Calculated properties

Crystal  Space group  Method  Result  experimental value
alpha-calcium hydride  -  r²SCAN  energy of formation -0.67 eV/atom  formation enthalpy -0.6433 eV/atom (298 K)
PtSiSb  Pbca, no. 61  r²SCAN  net moment 0.00 μB/atom  -
NaAlF4  Cmcm  HSE06  volume 12.0 Å³/atom  volume 11.84 Å³/atom (diffraction)
CsTl2F3  P3_1, no. 144  HSE06  calculated least direct gap 4.71 eV  -
CaMg  Pm-3m, no. 221  r²SCAN  density 1.71 g/cm³; energy above competing phases 18 meV/atom; cohesive energy 1.98 eV/atom; states at Fermi level 0.78 per eV per atom  -
IrAu4Zn5  P2/m, no. 10  r²SCAN  net moment 0.00 μB/atom  -
GaSiSe  R-3m, no. 166  r²SCAN+rVV10  energy of formation -0.45 eV/atom  -
strontium zinc oxide  Pnma, no. 62  HSE06  calculated least direct gap 3.90 eV  SrZnO2 (Pnma): band gap 3.95 eV (nanostructure, optical absorption edge)
Na2Ca3V2F12  Cm  r²SCAN+U  density 3.16 g/cm³; energy above competing phases 46 meV/atom  -
TaVW2  Fm-3m, no. 225  r²SCAN  bulk modulus 255 GPa  -
Th2ReC3  Immm, no. 71  r²SCAN  shear modulus 95 GPa; Young's modulus 245 GPa  -
calcium hexafluorosilicate  P312, no. 149  HSE06  calculated band gap 10.22 eV  -